{"compound": "Ga3Mo2Ta4Zn", "space_group": "Amm2", "method": "SG4", "near-Fermi-level density of states (DOS, window half-width ≈ 0.4 eV) [states/eV per atom]": 0.327}
{"compound": "trigonal lithium hexafluorozirconate", "method": "r2SCAN+D3(BJ)-ATM", "atomic volume [Å³/atom]": 10.8, "experiment": "volume 11.12 Å³/atom (diffraction)"}
{"compound": "Nb6RhW (100) surface", "space_group": "I4/mmm", "system": "film thickness 4.6 Å", "method": "HSE12", "calculated band gap [eV]": 0.00}
{"compound": "Ca2Pd4Ga3Sb", "space_group": "P-4m2", "system": "neutral Pd vacancy (site 2 of 3), 30-atom cell", "method": "r2SCAN meta-GGA", "near-Fermi-level density of states (DOS, window half-width ≈ 0.4 eV) [states/eV per atom]": 0.409}
{"compound": "Ga3GeSc4", "space_group": "Pmm2", "system": "neutral Sc-site vacancy (next to 5 Ga and 2 Ge), 32-atom host supercell, chemical potentials taken from the elemental phases", "method": "DFT-LDA", "remark": "doubtful: it includes the strain energy of another functional's geometry", "defect formation enthalpy ΔH_f [eV]": 3.33}
{"compound": "hcp Hf", "space_group": "P63/mmc", "method": "rSCAN", "remark": "doubtful", "average Fermi velocity [10⁵ m/s]": 4.259}
{"compound": "Cs4CuRbSb2", "space_group": "R-3m", "method": "GGA-PBEsol", "ΔE_f [eV per atom]": -0.34}
{"compound": "AsB4PSb2 (11-20) surface", "space_group": "R3m", "system": "film thickness 3.5 Å", "method": "GGA-PBEsol", "calculated minimum direct band gap [eV]": 1.339}